Calculated properties

Calculations on Sn7C (Cm) with r2SCAN yield an average distance from the Sn site to the atoms in its nearest-neighbour shell of 2.733 Å.
Calculations on MgZr₃N₄ (I4/mmm) with PBEsol+SOC yield a DOS near E_F (about ±0.2 eV) of 0.223 states/eV per atom.
Calculations on HfIrCuAl (F4̄3m) with HSE06 yield a ΔH_f of -0.7 eV atom⁻¹.
With AM05, we obtain for CsK3Au2Bi2 (Pm) a ΔH_f of -0.4 eV atom⁻¹.
With HSE06, we obtain for B6N2P2SbAs (P1) a volume of 12 Å³ per atom.
With optB88-vdW, we obtain for HfNb₂WN₄ (Pmm2) a calculated energy gap of 0.0 eV.
With PBEsol, we obtain for Ga₃AlNSb₃ (Pmm2) a DOS near E_F (about ±0.2 eV) of 0.214 states/eV per atom.
Calculations on InBY₄Sb₆ (Cm) with r2SCAN (remark: without LO-TO splitting) yield a highest phonon wavenumber at q = 0 (without LO–TO splitting) of 440 cm^-1.
Calculations on BeZn3Te4 (P-43m) (+1.5% biaxial strain in the (001) plane) with PBEsol yield a strain energy of 2.617 meV per atom and an average in-plane stress (tensile positive) of 1.074 GPa.
With PBEsol, we obtain for rock-salt GaN (Fm3̄m) (remark: without LO-TO splitting) a highest phonon wavenumber at q = 0 (without LO–TO splitting) of 242 cm^-1. In experiments on GaN (F-43m), the highest zone-centre phonon is 552 cm⁻¹.
Calculations on HgS (P6₃mc) with Stillinger-Weber (force field) yield a volume of 25 Å³ per atom. In experiments on HgS (F-43m), the volume is 25.05 Å³/atom (diffraction).
With MACE-MPA-0 (machine-learned potential), we obtain for CdHgZnSe₃ (Cc) a ΔH_f of -0.5 eV atom⁻¹.
Calculations on HfZrTiTe₃S₃ (P1) with optB88-vdW yield a volume of 27 Å³ per atom.
Calculations on SrPtMg2Si (I4mm) with PBEsol yield a room-temperature resistivity of 14 μΩ-cm.
With r2SCAN, we obtain for Ir₂Cu₂Rh (C2/m) (remark: without LO-TO splitting) a highest phonon wavenumber at q = 0 (without LO–TO splitting) of 263 cm^-1.
With r2SCAN, we obtain for VReP₂ (P3̄m1) a volume of 14 Å³ per atom.